DFT results

[HSE06] GeNa₂Se₃ (#14): calculated band gap = 2.68 eV; vs observed: band gap = 2.6 eV (absorption edge in optical transmission)
[BEEF-vdW, on RPBE's structures] AlB₂Ti₂(010) (#65): OH adsorption energy (BEEF-vdW) = -1.95 eV, energy of adsorption Ead of chlorine at the BEEF-vdW level = -2.60 eV, BEEF-vdW adsorption energy of Cl relative to that of OH = -0.66 eV
[HSE06+D3] I₂Pb₂Te (#166): net spin moment = 0.00 μ_B/atom
[r²SCAN] Zr9Be8PbSi8Bi (P-3m1): E_form = -0.71 eV per atom
[HSE06] ordered GaSb₀.₂As₀.₈ (#82): calculated smallest direct band-gap energy Eg,dir = 1.26 eV, calculated SOC-corrected band gap = 1.11 eV
[r²SCAN] N₁₀OZr₁₀ (#1): mass density = 6.83 g cm⁻³, energy above the convex hull of competing phases = 38 meV per atom, cohesive energy = 7.15 eV per atom, density of states at the Fermi level = 0.13 per eV per atom
[r²SCAN+rVV10] AuCs₂H₂(211) (#139): surface energy σ = 0.24 J m⁻²
[r²SCAN+D4] CdF₂H₆N₂ (#12): mass density = 3.16 g cm⁻³, energy above the convex hull of competing phases = -38 meV per atom
[constrained RPA (on r²SCAN's bands without spin)] AgO₅Ti₂ (#63), bands: r2scan: cRPA Hubbard U for the frontier d bands = 1.8 eV, U/W (cRPA, frontier d bands) = 1.67, energy cost of moving an electron between two ions divided by the hopping broadening of its orbitals = 1.38
[r²SCAN] MoCoIr2 (Cmcm), (001) surface (remark: on (001), O next to Mo, H to Co, Ir and Mo): H₂O dissociated-state energy with the fragments next to each other (r2SCAN meta-GGA) = -1.20 eV
[r²SCAN] face-centered cubic Pt(111): E_vac − EF = 5.75 eV; vs observed: work function = 5.7 eV ((111) face, experimental)
[r²SCAN] Ca6CoVN6 (R3): shear elastic modulus = 56 GPa, E-modulus = 138 GPa